SbNO (space group P21/c) was studied in GGA-PBEsol, where its V/N equals 11.9 Å3/atom.
Within MACE-MPA-0 (machine-learned potential), EuMg2Bi2 (space group P-3m1) is found to have a V/N of 31.5 Å3/atom. Experimentally, it has a volume of 30.90 Å³/atom (173 K, diffraction).
TeMoO6 (space group P4/mmm) was studied in PET-OMAD-S (machine-learned potential), where its V/N equals 14.3 Å3/atom.
Within PET-MAD-S 1.6 (machine-learned potential), Na2HCl (space group R-3m) (+1% biaxial strain in the (0001) plane) is found to have a V/N of 18.8 Å3/atom.
Within GGA-PBE, KLaTi2O6 (space group Pmm2) (-1.2% uniaxial strain along [001]) is found to have a V/N of 12.2 Å3/atom.
SnCdO2 (space group P2_1/m) was studied in r²SCAN+D3(BJ), where its V/N equals 16.8 Å3/atom.
Within GGA-PBE, FePtGe2 (space group P2_1) ((001) biaxial strain, ε = -2.4%) is found to have a V/N of 14.9 Å3/atom.
ordered Mg0.5Zn0.5Te (space group P3m1) was studied in GGA-PBE, where its V/N equals 32.0 Å3/atom.
KCl (space group P6_3/mmc) was studied in PET-OMAD-S (machine-learned potential), where its V/N equals 37.5 Å3/atom. When KCl (Fm-3m) is measured, the volume is 31.15 Å³/atom (diffraction).
Within LDA, orthorhombic GeSe (remark: doubtful: it relaxed to a cell whose proportions differ from the given one's by over 8%) is found to have a V/N of 21.4 Å3/atom. When it is measured, the volume is 22.91 Å³/atom (diffraction).
Within MACE-MPA-0 (machine-learned potential), Fe2Pt2Co3 (space group I4/mmm) is found to have a V/N of 12.8 Å3/atom.
Sn2PbSi (space group R3m) (-2% strain applied along the [0001] axis) was studied in MACE-MPA-0 (machine-learned potential), where its V/N equals 32.5 Å3/atom.
Within LDA, Mo6BC3 (space group Amm2) is found to have a V/N of 10.7 Å3/atom.
ordered Zn0.5Cd0.5O (space group P4/mmm) ((100) biaxial strain, ε = +3.6%) was studied in LDA, where its V/N equals 11.6 Å3/atom.
Within LDA, Sn2GeTe3 (space group P-3m1) (+1.2% uniaxial strain along [1-100]) is found to have a V/N of 28.4 Å3/atom.
SiGe (space group Pmma) (at 3 GPa) was studied in SCAN, where its V/N equals 20.6 Å3/atom.
Within LDA, ordered CdSe0.2Te0.8 (space group I-4) (+3% strain applied along the [110] axis) is found to have a V/N of 32.4 Å3/atom.
Within r²SCAN, AgO (space group P4_2/mmc) is found to have a V/N of 14.5 Å3/atom. As measured, AgO (C2/c) has a volume of 13.33 Å³/atom (diffraction).
Within PET-MAD-S 1.6 (machine-learned potential), ZrSi5N8 (space group Pm) is found to have a V/N of 11.5 Å3/atom.
ordered Cd0.5Hg0.5Se (space group P3m1) was studied in Stillinger-Weber (force field), where its V/N equals 27.9 Å3/atom.
tetragonal MgH2 was studied in LDA, where its V/N equals 9.7 Å3/atom. Experiment gives it a volume of 10.27 Å³/atom (diffraction).
KNaH2S2 (space group Pm) (-0.5% biaxial strain in the (001) plane) was studied in PET-OMat-S (machine-learned potential), where its V/N equals 21.5 Å3/atom.
Within r²SCAN, ordered Ta0.5Nb0.5N (space group P-6m2) is found to have a V/N of 11.0 Å3/atom.
HfTi2WN4 (space group P3m1) (at a pressure of 4.5 GPa) was studied in GGA-PBE, where its V/N equals 10.1 Å3/atom.